Relaxed structures from a DFT study of interstitial Mn in ZnTe (F-43m)

They can include metastable forms and reference structures, such as a clean host or a free molecule. Learned potentials proposed many of the starting structures, and made any amorphous part.

A periodic cell (MnTe27Zn27, charge -1, net moment 4 μB), relaxed in HSE06 with forces of up to 0.19 eV/Å left:
55
Lattice="9.1221 0 -9.1221 0 9.1221 -9.1221 9.1221 9.1221 0" pbc="T T T"
Te 10.611 10.676 -16.763
Te 16.659 16.872 -16.798
Te 13.578 13.7 -16.672
Zn 12.068 9.107 -15.235
Zn 15.127 12.186 -15.115
Te 10.5 7.524 -13.84
Te 13.593 10.607 -13.7
Te 7.576 10.676 -13.725
Te 10.609 13.722 -13.725
Te 13.651 16.779 -13.702
Te 16.606 13.702 -13.534
Zn 12.073 6.15 -12.264
Zn 9.107 9.107 -12.271
Zn 15.173 9.156 -12.192
Zn 12.136 12.203 -12.202
Zn 9.08 3.088 -12.148
Zn 6.016 6.154 -12.112
Te 13.581 7.655 -10.757
Te 7.659 13.701 -10.757
Te 10.63 4.606 -10.667
Te 7.582 7.671 -10.661
Te 10.639 10.607 -10.742
Te 4.537 10.708 -10.677
Te 16.694 10.66 -10.676
Te 13.663 13.698 -10.676
Te 10.637 16.779 -10.687
Zn 9.098 6.134 -9.159
Mn 15.099 6.091 -9.232
Zn 3.103 6.151 -9.199
Zn 6.064 9.197 -9.151
Zn 12.148 9.155 -9.162
Zn 18.219 9.18 -9.163
Zn 9.221 12.185 -9.213
Zn 15.184 12.192 -9.157
Zn 12.136 3.09 -9.134
Zn 7.486 13.714 -7.732
Te 10.8 13.703 -7.731
Te 7.573 4.603 -7.642
Te 4.555 7.67 -7.636
Te 10.607 7.656 -7.631
Te 7.577 10.701 -7.638
Te 13.663 10.663 -7.644
Zn 8.953 15.052 -6.258
Zn 3.068 3.092 -6.137
Zn 9.092 3.082 -6.123
Zn 6.056 6.134 -6.117
Zn 12.102 6.152 -6.085
Zn 9.1 9.192 -6.116
Zn 15.173 9.183 -6.12
Te 4.549 4.607 -4.583
Te 7.584 7.656 -4.608
Te 10.611 10.728 -4.606
Zn 6.08 3.089 -3.079
Zn 9.127 6.152 -3.109
Zn 12.125 9.197 -3.092

A periodic cell (MnTe27Zn27, charge +3), relaxed in HSE06:
55
Lattice="9.1221 0 -9.1221 0 9.1221 -9.1221 9.1221 9.1221 0" pbc="T T T"
Zn 18.222 18.24 -18.222
Te 10.605 10.646 -16.72
Te 16.69 16.756 -16.689
Te 13.639 13.683 -16.606
Zn 9.088 6.137 -15.205
Zn 12.101 9.147 -15.22
Te 10.616 7.609 -13.659
Te 7.589 10.709 -13.66
Te 13.656 10.691 -13.656
Te 10.717 13.68 -13.682
Te 13.664 16.802 -13.657
Mn 13.633 13.379 -13.649
Te 16.615 13.69 -13.64
Zn 9.064 9.146 -12.195
Zn 9.085 3.071 -12.103
Zn 12.14 6.111 -12.138
Zn 6.078 6.243 -12.13
Zn 15.224 9.144 -12.096
Zn 12.002 12.114 -12
Te 13.679 13.681 -10.717
Te 10.62 4.587 -10.618
Te 7.599 7.645 -10.59
Te 13.662 7.605 -10.615
Te 10.56 10.572 -10.562
Te 16.719 10.648 -10.605
Te 4.538 10.708 -10.614
Te 7.579 13.713 -10.62
Te 10.633 16.755 -10.631
Zn 6.098 3.067 -9.118
Zn 12.105 3.07 -9.08
Zn 2.996 6.131 -9.118
Zn 9.1 6.094 -9.098
Zn 15.207 6.134 -9.082
Zn 5.998 9.149 -9.126
Zn 12.197 9.146 -9.064
Zn 9.093 12.243 -9.089
Te 7.58 4.585 -7.581
Te 4.534 7.602 -7.58
Te 10.594 7.641 -7.599
Te 7.622 10.575 -7.62
Te 13.661 10.706 -7.586
Te 10.622 13.713 -7.577
Zn 6.192 12.134 -6.177
Zn 6.094 0.103 -6.089
Zn 9.122 3.068 -6.099
Zn 6.059 6.109 -6.057
Zn 12.137 6.25 -6.073
Zn 3.029 3.106 -6.048
Zn 9.132 9.148 -5.996
Te 4.537 4.603 -4.536
Te 7.582 7.601 -4.535
Te 10.614 10.709 -4.537
Zn 2.988 0.103 -2.986
Zn 6.052 3.107 -3.026
Zn 9.121 6.132 -2.992

A periodic cell (MnTe27Zn27, charge -3, net moment 4 μB), relaxed in HSE06 with forces of up to 0.14 eV/Å left:
55
Lattice="9.1221 0 -9.1221 0 9.1221 -9.1221 9.1221 9.1221 0" pbc="T T T"
Te 13.907 13.553 -16.869
Te 10.708 10.639 -16.772
Te 16.8 16.731 -16.777
Zn 12.395 14.947 -15.195
Zn 14.102 13.136 -14.135
Te 16.858 13.506 -13.916
Te 10.665 7.586 -13.719
Te 13.765 10.472 -13.74
Te 7.628 10.606 -13.708
Te 10.353 13.707 -13.673
Te 13.716 16.883 -13.722
Mn 12.664 14.567 -12.699
Zn 15.164 14.904 -12.419
Zn 12.268 12.113 -12.302
Zn 6.115 12.134 -12.178
Zn 9.112 9.066 -12.146
Te 7.548 7.437 -10.788
Te 10.691 4.532 -10.683
Te 13.727 7.597 -10.663
Te 10.684 10.605 -10.702
Te 16.796 10.641 -10.685
Te 10.723 16.664 -10.711
Te 4.619 10.594 -10.647
Te 7.618 13.636 -10.629
Te 13.645 13.667 -10.383
Zn 9.168 6.128 -9.177
Zn 6.267 9.09 -9.175
Zn 3.129 12.177 -9.16
Zn 6.137 15.212 -9.162
Zn 9.208 18.206 -9.193
Zn 6.156 2.979 -9.13
Zn 12.151 9.093 -9.128
Zn 9.129 12.032 -9.121
Zn 3.024 6.103 -9.015
Te 7.644 4.564 -7.645
Te 10.771 7.468 -7.576
Te 4.621 7.626 -7.635
Te 13.713 10.619 -7.636
Te 7.576 10.652 -7.573
Te 10.638 13.634 -7.615
Zn 9.181 9.102 -6.252
Zn 9.112 2.964 -6.158
Zn 15.275 9.11 -6.17
Zn 6.122 6.091 -6.113
Zn 3.075 9.1 -6.115
Zn 12.192 12.137 -6.111
Zn 9.16 15.184 -6.112
Te 4.602 4.54 -4.592
Te 7.637 7.635 -4.616
Te 10.664 10.598 -4.612
Zn 3.075 0.028 -3.068
Zn 3.081 6.088 -3.07
Zn 6.14 9.105 -3.053
Zn 9.173 12.177 -3.122
Zn 9.006 6.117 -3.009

A periodic cell (MnTe27Zn27, charge -2, net moment 3 μB), relaxed in HSE06:
55
Lattice="9.1221 0 -9.1221 0 9.1221 -9.1221 9.1221 9.1221 0" pbc="T T T"
Zn 9.125 9.115 -18.196
Te 13.755 13.721 -16.945
Te 10.648 10.606 -16.654
Te 16.732 16.694 -16.68
Zn 9.111 12.137 -15.116
Zn 15.088 12.112 -15.051
Zn 12.166 14.944 -14.913
Mn 14.641 14.559 -14.594
Te 16.988 13.684 -13.712
Te 13.713 16.908 -13.651
Te 10.64 7.598 -13.599
Te 13.641 10.456 -13.602
Te 7.638 10.577 -13.597
Te 10.507 13.506 -13.444
Zn 13.216 13.113 -13.185
Zn 12.164 6.053 -12.113
Zn 2.987 9.103 -12.069
Zn 6.09 12.108 -12.114
Zn 14.956 14.906 -12.114
Zn 9.07 15.155 -12.106
Zn 9.102 9.062 -11.957
Te 7.495 7.415 -10.664
Te 10.693 10.633 -10.656
Te 10.639 4.517 -10.582
Te 13.644 7.607 -10.597
Te 4.568 10.568 -10.582
Te 16.7 10.604 -10.6
Te 7.626 13.6 -10.593
Te 10.617 16.663 -10.578
Te 13.471 13.466 -10.466
Zn 9.105 6.091 -9.057
Zn 6.137 9.029 -9.089
Zn 12.005 9.075 -9.059
Zn 9.139 11.988 -9.096
Zn 3.033 12.096 -9.086
Zn 15.164 12.133 -9.059
Zn 3.027 6.02 -9.044
Te 7.597 4.49 -7.552
Te 4.554 7.541 -7.566
Te 13.644 10.573 -7.587
Te 10.633 13.597 -7.587
Te 10.698 7.437 -7.456
Te 7.553 10.592 -7.522
Zn 6.113 0.077 -6.062
Zn 0.145 6.104 -6.094
Zn 9.122 9.044 -6.091
Zn 6.075 6.028 -6.037
Zn 3.043 9.046 -6.033
Zn 12.159 12.11 -6.047
Te 4.551 4.497 -4.508
Te 7.594 7.548 -4.519
Te 10.625 10.574 -4.527
Zn 0.026 2.973 -2.967
Zn 6.074 9.056 -3.001
Zn 6.151 6.122 -0.104

A periodic cell (MnTe27Zn27, charge +3, net moment 4 μB), relaxed in HSE06:
55
Lattice="9.1221 0 -9.1221 0 9.1221 -9.1221 9.1221 9.1221 0" pbc="T T T"
Te 10.634 10.627 -16.737
Te 13.678 13.673 -16.716
Te 16.726 16.717 -16.731
Zn 12.131 9.123 -15.233
Te 10.649 7.587 -13.685
Te 7.597 10.637 -13.681
Te 13.683 10.654 -13.684
Mn 13.666 13.643 -13.697
Te 10.661 13.673 -13.685
Te 16.706 13.674 -13.682
Te 13.683 16.696 -13.683
Zn 9.123 9.13 -12.204
Zn 6.179 6.188 -12.062
Zn 12.055 12.073 -12.039
Te 10.648 4.552 -10.656
Te 13.682 7.588 -10.655
Te 4.563 10.638 -10.654
Te 7.598 13.673 -10.652
Te 13.688 13.673 -10.652
Te 7.655 7.641 -10.587
Te 10.591 10.577 -10.589
Te 16.731 10.63 -10.631
Te 10.642 16.717 -10.634
Zn 6.113 3.017 -9.099
Zn 9.122 6.04 -9.123
Zn 3.011 6.118 -9.095
Zn 6.034 9.131 -9.123
Zn 12.211 9.131 -9.121
Zn 9.123 12.214 -9.121
Zn 9.121 18.24 -9.123
Te 10.585 7.642 -7.662
Te 7.651 10.578 -7.657
Te 7.596 4.551 -7.589
Te 4.563 7.587 -7.59
Te 13.682 10.637 -7.591
Te 10.647 13.673 -7.593
Zn 12.066 6.199 -6.186
Zn 6.197 12.075 -6.198
Zn 6.116 0.018 -6.111
Zn 9.113 3.015 -6.109
Zn 3.046 3.059 -6.074
Zn 0.017 6.12 -6.114
Zn 6.075 6.09 -6.067
Zn 9.122 9.131 -6.04
Te 4.561 4.549 -4.561
Te 7.596 7.587 -4.56
Te 10.648 10.637 -4.563
Zn 3.051 6.09 -3.053
Zn 3.009 0.018 -3.01
Zn 0.012 3.016 -3.014
Zn 6.079 3.06 -3.048
Zn 9.107 6.123 -3.005
Zn 6.117 9.121 -3.009
Zn 3.01 3.017 -0.021
Zn 6.116 6.121 -0.027

A periodic cell (MnTe27Zn27, charge +2, net moment 5 μB), relaxed in DD-RSH-CAM:
55
Lattice="9.1221 0 -9.1221 0 9.1221 -9.1221 9.1221 9.1221 0" pbc="T T T"
Te 10.615 10.656 -16.705
Te 13.655 13.707 -16.677
Te 16.704 16.751 -16.698
Zn 9.114 6.135 -15.205
Zn 12.113 9.134 -15.205
Te 10.626 7.614 -13.656
Te 7.572 10.678 -13.655
Te 13.66 10.685 -13.659
Te 10.643 13.707 -13.663
Mn 13.649 13.699 -13.671
Te 16.676 13.704 -13.655
Te 13.66 16.729 -13.659
Zn 9.1 9.152 -12.196
Zn 9.112 3.039 -12.109
Zn 12.151 6.102 -12.145
Zn 15.212 9.135 -12.108
Zn 6.181 6.242 -12.014
Zn 12.018 12.074 -12.009
Te 10.627 4.585 -10.628
Te 13.659 7.616 -10.625
Te 10.562 10.603 -10.563
Te 4.54 10.679 -10.628
Te 16.708 10.657 -10.61
Te 7.574 13.707 -10.624
Te 13.665 13.704 -10.641
Te 10.622 16.751 -10.614
Te 7.647 7.692 -10.548
Zn 9.101 0.021 -9.096
Zn 6.09 3.04 -9.083
Zn 12.11 3.041 -9.109
Zn 9.097 6.046 -9.1
Zn 2.991 6.134 -9.081
Zn 15.212 6.141 -9.11
Zn 5.996 9.152 -9.097
Zn 12.199 9.155 -9.1
Zn 9.1 12.24 -9.097
Te 10.546 7.692 -7.653
Te 7.572 4.585 -7.568
Te 4.541 7.614 -7.568
Te 7.631 10.603 -7.638
Te 13.658 10.676 -7.568
Te 10.626 13.703 -7.57
Zn 12.015 6.254 -6.181
Zn 6.187 12.073 -6.18
Zn 6.089 0.049 -6.083
Zn 9.091 3.04 -6.086
Zn 3.027 3.083 -6.047
Zn 6.053 6.102 -6.045
Zn 9.097 9.155 -6.003
Te 4.539 4.586 -4.536
Te 7.574 7.616 -4.538
Te 10.627 10.676 -4.541
Zn 2.99 0.049 -2.988
Zn 6.054 3.086 -3.022
Zn 9.088 6.142 -2.984

A periodic cell (MnTe27Zn27, charge +1, net moment 4 μB), relaxed in DD-RSH-CAM:
55
Lattice="9.1221 0 -9.1221 0 9.1221 -9.1221 9.1221 9.1221 0" pbc="T T T"
Te 10.603 10.674 -16.756
Te 13.564 13.651 -16.692
Te 16.742 16.841 -16.716
Zn 12.132 9.162 -15.27
Zn 9.184 6.268 -15.151
Zn 15.03 12.096 -15.127
Te 13.624 16.779 -13.751
Te 7.581 10.673 -13.734
Te 10.605 13.707 -13.733
Te 16.673 13.731 -13.749
Te 10.693 7.667 -13.645
Te 13.614 10.591 -13.638
Zn 9.068 9.162 -12.207
Zn 12.133 12.231 -12.204
Zn 18.218 12.204 -12.217
Zn 15.128 15.289 -12.215
Te 7.645 13.65 -10.774
Te 10.593 4.602 -10.687
Te 7.555 7.643 -10.692
Te 13.668 7.618 -10.671
Te 10.698 10.59 -10.724
Te 4.506 10.701 -10.709
Te 16.685 10.703 -10.69
Te 13.647 13.735 -10.69
Te 10.586 16.778 -10.712
Zn 9.21 12.097 -9.308
Zn 9.106 0.084 -9.191
Zn 12.087 3.06 -9.181
Zn 9.072 6.127 -9.169
Zn 6.008 9.174 -9.207
Zn 15.168 12.225 -9.168
Zn 12.121 15.288 -9.208
Zn 12.175 9.121 -9.124
Mn 6.08 15.183 -9.136
Te 4.523 7.642 -7.66
Te 10.585 7.646 -7.653
Te 7.551 10.707 -7.666
Te 13.645 10.703 -7.652
Te 10.586 13.732 -7.664
Te 7.569 4.6 -7.649
Zn 7.618 13.655 -7.593
Zn 9.082 3.087 -6.132
Zn 6.047 6.125 -6.145
Zn 12.077 6.146 -6.106
Zn 9.09 9.182 -6.125
Zn 15.145 9.206 -6.109
Zn 12.12 12.207 -6.12
Te 4.528 4.604 -4.622
Te 7.561 7.643 -4.63
Te 10.602 10.689 -4.616
Zn 6.033 3.06 -3.128
Zn 9.109 6.145 -3.138
Zn 12.121 9.172 -3.094
Zn 3.05 6.082 -3.043
Zn 6.093 9.121 -3.041

A periodic cell (MnTe27Zn27, net moment 5 μB), relaxed in DD-RSH-CAM:
55
Lattice="9.1221 0 -9.1221 0 9.1221 -9.1221 9.1221 9.1221 0" pbc="T T T"
Te 10.612 10.676 -16.761
Te 13.528 13.66 -16.669
Te 16.726 16.893 -16.734
Zn 9.093 6.147 -15.241
Zn 12.116 9.148 -15.25
Zn 15.1 12.128 -15.163
Te 10.62 7.625 -13.72
Te 13.606 10.613 -13.668
Te 7.578 10.675 -13.726
Te 10.607 13.71 -13.733
Te 16.655 13.717 -13.67
Te 13.638 16.775 -13.728
Zn 12.133 6.121 -12.205
Zn 9.091 9.149 -12.222
Zn 15.184 9.148 -12.184
Zn 12.134 12.218 -12.203
Zn 18.214 12.208 -12.194
Zn 15.141 15.275 -12.181
Te 7.668 13.66 -10.811
Te 10.609 4.604 -10.687
Te 7.568 7.648 -10.687
Te 13.626 7.652 -10.71
Te 10.669 10.616 -10.728
Te 4.524 10.698 -10.692
Te 16.689 10.687 -10.691
Te 13.653 13.723 -10.681
Te 10.609 16.773 -10.698
Zn 9.114 0.086 -9.185
Zn 12.101 3.07 -9.167
Zn 9.087 6.129 -9.168
Zn 6.029 9.162 -9.185
Zn 12.153 9.151 -9.151
Zn 9.169 12.13 -9.236
Zn 15.177 12.21 -9.164
Zn 12.154 15.272 -9.191
Te 10.663 13.716 -7.679
Te 7.57 4.602 -7.649
Te 4.53 7.644 -7.648
Te 10.599 7.649 -7.65
Te 7.566 10.639 -7.647
Te 13.647 10.692 -7.649
Zn 7.563 13.672 -7.645
Zn 6.029 0.087 -6.104
Zn 9.084 3.083 -6.132
Zn 6.051 6.127 -6.13
Zn 12.076 6.152 -6.092
Zn 9.099 9.159 -6.114
Zn 12.145 12.211 -6.123
Te 4.53 4.606 -4.606
Te 7.564 7.646 -4.613
Te 10.604 10.698 -4.613
Zn 6.048 3.069 -3.116
Zn 9.125 6.151 -3.139
Zn 12.124 9.184 -3.089
Mn 6.064 6.071 -0.032

A periodic cell (MnTe27Zn27, charge -1, net moment 4 μB), relaxed in DD-RSH-CAM:
55
Lattice="9.1221 0 -9.1221 0 9.1221 -9.1221 9.1221 9.1221 0" pbc="T T T"
Te 10.604 10.675 -16.77
Te 16.69 16.873 -16.766
Te 13.554 13.687 -16.659
Zn 12.07 9.113 -15.25
Zn 15.103 12.157 -15.114
Te 10.532 7.55 -13.807
Te 13.581 10.597 -13.69
Te 7.566 10.674 -13.73
Te 10.604 13.716 -13.73
Te 13.64 16.78 -13.709
Te 16.594 13.712 -13.564
Zn 9.09 9.113 -12.267
Zn 9.073 3.096 -12.168
Zn 12.088 6.138 -12.249
Zn 15.177 9.158 -12.187
Zn 12.135 12.214 -12.202
Zn 6.004 6.153 -12.125
Te 10.647 10.597 -10.755
Te 7.671 13.69 -10.784
Te 10.621 4.607 -10.671
Te 13.6 7.644 -10.736
Te 7.574 7.671 -10.666
Te 4.535 10.716 -10.677
Te 16.695 10.668 -10.68
Te 13.665 13.696 -10.677
Te 10.629 16.779 -10.695
Zn 9.093 6.137 -9.163
Zn 3.097 6.152 -9.214
Zn 6.061 9.203 -9.156
Zn 12.15 9.16 -9.158
Zn 18.218 9.174 -9.172
Zn 9.22 12.161 -9.238
Zn 15.184 12.195 -9.157
Zn 12.125 3.089 -9.138
Zn 7.557 13.67 -7.657
Te 10.774 13.713 -7.748
Te 7.573 4.605 -7.642
Te 4.551 7.672 -7.643
Te 10.602 7.664 -7.64
Te 7.584 10.7 -7.632
Te 13.659 10.671 -7.644
Zn 9.016 15.096 -6.201
Zn 3.047 3.1 -6.146
Zn 9.087 3.076 -6.125
Zn 6.052 6.138 -6.123
Zn 12.081 6.153 -6.089
Zn 9.103 9.193 -6.113
Zn 15.163 9.177 -6.119
Te 4.542 4.609 -4.595
Te 7.575 7.666 -4.614
Te 10.612 10.733 -4.606
Zn 6.072 3.088 -3.09
Zn 9.123 6.155 -3.131
Zn 12.127 9.198 -3.087
Mn 6.025 6.07 -0.064

A periodic cell (MnTe27Zn27, charge -2, net moment 3 μB), relaxed in DD-RSH-CAM:
55
Lattice="9.1221 0 -9.1221 0 9.1221 -9.1221 9.1221 9.1221 0" pbc="T T T"
Zn 9.117 9.12 -18.186
Te 13.725 13.716 -17.01
Te 16.72 16.685 -16.667
Te 10.643 10.606 -16.642
Zn 9.114 12.144 -15.11
Zn 15.097 12.073 -15.063
Zn 12.125 14.954 -14.929
Mn 14.704 14.621 -14.66
Te 17.05 13.674 -13.684
Te 10.641 7.597 -13.601
Te 13.613 10.45 -13.57
Te 7.634 10.576 -13.604
Te 13.684 16.954 -13.619
Te 10.515 13.478 -13.408
Zn 13.236 13.119 -13.206
Zn 12.162 6.049 -12.111
Zn 6.087 12.108 -12.119
Zn 14.972 14.915 -12.077
Zn 9.072 15.154 -12.105
Zn 2.958 9.131 -12.044
Zn 9.11 9.069 -11.96
Te 7.506 7.425 -10.653
Te 10.704 10.639 -10.668
Te 10.636 4.509 -10.579
Te 13.647 7.605 -10.597
Te 4.571 10.569 -10.58
Te 16.693 10.6 -10.593
Te 7.619 13.601 -10.593
Te 10.604 16.669 -10.566
Te 13.438 13.438 -10.476
Zn 9.102 6.082 -9.055
Zn 6.135 9.025 -9.086
Zn 12.007 9.08 -9.069
Zn 9.153 11.994 -9.111
Zn 3.013 12.069 -9.103
Zn 15.16 12.139 -9.063
Zn 3.028 6.02 -9.049
Te 4.553 7.535 -7.564
Te 13.651 10.573 -7.585
Te 10.635 13.601 -7.581
Te 7.592 4.491 -7.548
Te 10.687 7.448 -7.468
Te 7.575 10.584 -7.544
Zn 6.107 0.08 -6.057
Zn 0.158 6.104 -6.094
Zn 9.119 9.04 -6.09
Zn 6.073 6.025 -6.034
Zn 3.044 9.043 -6.031
Zn 12.164 12.111 -6.046
Te 4.549 4.501 -4.506
Te 7.596 7.544 -4.518
Te 10.623 10.575 -4.531
Zn 6.076 9.051 -2.999
Zn 0.044 2.945 -2.948
Zn 6.153 6.123 -0.118

A periodic cell (MnTe27Zn27, charge +3), relaxed in DD-RSH-CAM:
55
Lattice="9.1221 0 -9.1221 0 9.1221 -9.1221 9.1221 9.1221 0" pbc="T T T"
Zn 15.219 15.256 -18.202
Te 10.614 10.647 -16.722
Te 16.705 16.76 -16.691
Te 13.675 13.703 -16.62
Zn 12.102 9.137 -15.213
Zn 18.217 15.235 -15.211
Te 10.613 7.597 -13.666
Te 13.645 10.639 -13.657
Te 7.576 10.691 -13.659
Te 10.675 13.683 -13.678
Te 16.662 13.7 -13.662
Mn 13.508 13.458 -13.597
Te 13.656 16.765 -13.649
Zn 9.088 9.155 -12.202
Zn 9.09 3.079 -12.122
Zn 12.14 6.118 -12.137
Zn 6.146 6.237 -12.12
Zn 15.214 9.14 -12.111
Zn 12.021 12.076 -11.998
Te 13.68 13.709 -10.685
Te 10.63 4.576 -10.617
Te 13.669 7.596 -10.612
Te 7.613 7.663 -10.579
Te 10.559 10.582 -10.55
Te 4.541 10.709 -10.614
Te 16.709 10.657 -10.62
Te 7.592 13.71 -10.625
Te 10.63 16.763 -10.625
Zn 9.091 0.024 -9.105
Zn 6.077 3.064 -9.115
Zn 12.131 3.088 -9.063
Zn 3.011 6.133 -9.125
Zn 9.096 6.072 -9.107
Zn 6 9.168 -9.112
Zn 12.211 9.152 -9.079
Zn 9.093 12.241 -9.085
Te 7.57 4.577 -7.578
Te 4.538 7.606 -7.585
Te 10.567 7.66 -7.622
Te 7.614 10.596 -7.611
Te 13.665 10.69 -7.572
Te 10.636 13.71 -7.593
Zn 6.078 0.064 -6.073
Zn 3.021 3.102 -6.055
Zn 9.107 3.056 -6.096
Zn 6.057 6.12 -6.055
Zn 12.1 6.273 -6.133
Zn 6.174 12.107 -6.139
Zn 9.117 9.168 -5.995
Te 4.538 4.595 -4.54
Te 7.588 7.602 -4.536
Te 10.626 10.697 -4.533
Zn 3.006 0.082 -2.991
Zn 6.057 3.11 -3.019
Zn 9.129 6.141 -3.002

A periodic cell (MnTe27Zn27, charge -3, net moment 4 μB), relaxed in DD-RSH-CAM:
55
Lattice="9.1221 0 -9.1221 0 9.1221 -9.1221 9.1221 9.1221 0" pbc="T T T"
Te 10.727 10.637 -16.781
Te 13.933 13.536 -16.838
Te 16.814 16.746 -16.793
Zn 12.353 14.968 -15.223
Zn 14.035 13.181 -14.077
Te 16.823 13.496 -13.933
Te 13.797 10.492 -13.761
Te 13.818 16.909 -13.824
Te 10.668 7.587 -13.717
Te 7.641 10.603 -13.688
Te 10.275 13.687 -13.729
Mn 12.536 14.693 -12.577
Zn 15.179 14.928 -12.377
Zn 12.233 12.084 -12.286
Zn 6.112 12.135 -12.168
Zn 12.255 18.213 -12.248
Zn 9.117 9.049 -12.138
Te 7.548 7.437 -10.779
Te 10.695 4.532 -10.686
Te 13.721 7.595 -10.658
Te 4.61 10.575 -10.662
Te 10.662 10.594 -10.684
Te 16.813 10.634 -10.696
Te 10.756 16.629 -10.745
Te 7.618 13.638 -10.619
Te 13.699 13.606 -10.321
Zn 9.173 6.122 -9.188
Zn 6.269 9.104 -9.167
Zn 3.15 12.189 -9.156
Zn 9.241 18.199 -9.216
Zn 6.201 2.922 -9.082
Zn 12.138 9.076 -9.132
Zn 9.112 12.029 -9.099
Zn 6.128 15.213 -9.146
Zn 3.056 6.077 -9.021
Te 7.655 4.561 -7.656
Te 10.755 7.47 -7.58
Te 4.621 7.631 -7.639
Te 13.687 10.615 -7.644
Te 10.631 13.642 -7.616
Te 7.543 10.672 -7.542
Zn 9.17 9.12 -6.253
Zn 6.209 0.067 -6.224
Zn 9.084 2.921 -6.193
Zn 6.129 6.093 -6.12
Zn 3.084 9.109 -6.105
Zn 12.18 12.146 -6.103
Zn 9.145 15.189 -6.101
Te 4.609 4.541 -4.596
Te 7.634 7.646 -4.618
Te 10.676 10.583 -4.604
Zn 3.085 6.083 -3.072
Zn 9.169 12.19 -3.139
Zn 8.993 6.105 -3.026
Zn 6.133 9.108 -3.05

A periodic cell (MnTe27Zn27, charge +3, net moment 4 μB), relaxed in DD-RSH-CAM:
55
Lattice="9.1221 0 -9.1221 0 9.1221 -9.1221 9.1221 9.1221 0" pbc="T T T"
Te 10.636 10.627 -16.734
Te 13.678 13.673 -16.709
Te 16.726 16.717 -16.73
Zn 12.137 9.124 -15.228
Te 10.649 7.586 -13.687
Te 7.595 10.638 -13.683
Te 13.682 10.66 -13.685
Te 10.664 13.673 -13.686
Mn 13.674 13.659 -13.691
Te 16.703 13.675 -13.682
Te 13.684 16.693 -13.683
Zn 9.125 9.13 -12.216
Zn 6.204 6.211 -12.04
Zn 12.036 12.053 -12.024
Te 10.651 4.551 -10.658
Te 13.684 7.586 -10.654
Te 4.562 10.64 -10.655
Te 7.597 13.673 -10.651
Te 13.687 13.675 -10.658
Te 7.667 7.654 -10.574
Te 10.586 10.571 -10.585
Te 16.73 10.629 -10.634
Te 10.642 16.717 -10.636
Zn 6.108 3.02 -9.106
Zn 9.122 6.027 -9.123
Zn 3.015 6.111 -9.102
Zn 6.023 9.131 -9.121
Zn 12.221 9.131 -9.123
Zn 9.123 12.216 -9.121
Zn 9.122 18.241 -9.123
Te 10.575 7.653 -7.672
Te 7.655 10.571 -7.662
Te 7.593 4.551 -7.588
Te 4.56 7.585 -7.59
Te 13.682 10.639 -7.59
Te 10.648 13.672 -7.593
Zn 12.043 6.218 -6.205
Zn 6.215 12.055 -6.214
Zn 6.111 0.014 -6.107
Zn 9.115 3.018 -6.105
Zn 3.045 3.057 -6.074
Zn 0.013 6.112 -6.11
Zn 6.075 6.091 -6.068
Zn 9.121 9.131 -6.03
Te 4.561 4.548 -4.562
Te 7.596 7.587 -4.558
Te 10.649 10.638 -4.563
Zn 3.051 6.091 -3.053
Zn 3.013 0.014 -3.015
Zn 0.009 3.019 -3.018
Zn 6.079 3.059 -3.047
Zn 9.112 6.114 -3.01
Zn 6.11 9.124 -3.015
Zn 3.014 3.02 -0.015
Zn 6.11 6.112 -0.019

A periodic cell (MnTe27Zn27, charge +1, net moment 4 μB), relaxed in HSE06:
55
Lattice="9.1221 0 -9.1221 0 9.1221 -9.1221 9.1221 9.1221 0" pbc="T T T"
Zn 12.165 12.176 -18.229
Te 10.682 10.57 -16.769
Te 16.785 16.671 -16.776
Te 13.665 13.688 -16.706
Zn 6.174 9.105 -15.274
Zn 9.133 12.067 -15.267
Zn 15.188 12.169 -15.211
Te 10.677 7.549 -13.726
Te 7.635 10.592 -13.704
Te 13.719 10.572 -13.728
Te 16.778 13.632 -13.726
Te 13.819 16.742 -13.665
Te 10.6 13.536 -13.646
Zn 6.165 6.017 -12.174
Zn 9.165 9.073 -12.208
Zn 6.111 12.127 -12.224
Zn 12.216 12.068 -12.176
Zn 3.223 9.181 -12.114
Zn 9.047 15.014 -12.102
Te 10.681 4.508 -10.707
Te 13.727 7.549 -10.712
Te 7.638 7.574 -10.677
Te 10.659 10.589 -10.678
Te 16.763 10.582 -10.695
Te 13.735 13.61 -10.699
Te 10.689 16.654 -10.712
Te 4.629 10.681 -10.596
Te 7.55 13.596 -10.593
Zn 9.135 6.014 -9.207
Zn 6.114 9.062 -9.155
Zn 12.227 9.101 -9.215
Zn 9.178 12.123 -9.155
Zn 15.248 12.11 -9.172
Zn 12.239 15.12 -9.17
Zn 9.154 18.208 -9.18
Zn 15.184 6.074 -9.11
Te 7.652 4.489 -7.66
Te 10.623 7.615 -7.737
Te 13.738 10.576 -7.665
Te 7.559 10.674 -7.671
Te 4.596 7.543 -7.644
Te 10.689 13.633 -7.644
Zn 9.077 9.168 -6.27
Zn 6.123 5.998 -6.164
Zn 12.24 12.114 -6.166
Zn 3.074 9.064 -6.119
Zn 9.171 15.161 -6.122
Mn 12.104 6.116 -6.015
Te 4.595 4.51 -4.614
Te 7.668 7.531 -4.62
Te 10.691 10.571 -4.616
Zn 10.629 7.601 -4.543
Zn 3.076 6.041 -3.097
Zn 6.13 9.084 -3.083
Zn 9.147 12.11 -3.075
